DFT results

Calculations on Sc₂PdAg (space group Fm3̄m) with r2SCAN+rVV10 yield a calculated bandgap of 0.00 eV.

Calculations on ordered Ba₀.₂₅Ca₀.₇₅O (space group P4/mmm) with PBEsol yield a calculated bandgap of 1.69 eV.

Calculations on C₄Te₆ (space group P2₁/c) with DSH yield a calculated bandgap of 1.04 eV.

With evGW@r2SCAN, we obtain for 9R-zinc(II) sulfide a calculated bandgap of 4.09 eV. When ZnS (phase not stated) is measured, the band gap is 3.68 eV (300 K).

Calculations on MgCdH2O2F2 (space group Pm) with HSE06 yield a calculated bandgap of 4.72 eV.

Calculations on CdGa2Se4 (space group P-42m) with HSE06 yield a calculated bandgap of 1.98 eV. Measurements on CdGa2Se4 (I-4) find a band gap of 2.43 eV (single crystal, photoelectric measurements).

Calculations on In₃GaPSb₃ (space group Pm) with PBEsol+D3(BJ) yield a calculated bandgap of 0.00 eV.

With HSE06, we obtain for BaZrN2 (space group P4/nmm) a calculated bandgap of 2.09 eV. In experiments on BaZrN2 (P4/nmm), the band gap is 1.97 eV (polycrystal, optical absorption edge).

Calculations on Zr₂Sn₂PtS₁₀ (space group P3̄m1) with LDA yield a calculated bandgap of 0.54 eV.

With DD-r2SCANH, we obtain for InSiTe3 (space group P-31m) (-2.4% uniaxial strain along [1-100]) a calculated bandgap of 1.08 eV.

Calculations on AlBNP (space group Pmc2₁) with PBEsol yield a calculated bandgap of 0.64 eV.

Calculations on L12 NiAu₃ with MN15-L yield a calculated bandgap of 0.00 eV.

Calculations on TaSc₂Ru₃ (space group P4/mmm) with LDA yield a calculated bandgap of 0.00 eV.

With HSE06, we obtain for TiPtPd₂ (space group Cmcm) a calculated bandgap of 0.00 eV.

Calculations on CsTlInNbTe₄ (space group I222) with PBE0 yield a calculated bandgap of 2.45 eV.

With HSE06+D3(BJ), we obtain for gallium(II) selenide (GaSe) (space group P6₃/mmc) a calculated bandgap of 0.00 eV. Measurements on GaSe (P-6m2) find a band gap of 2.0 eV (300 K).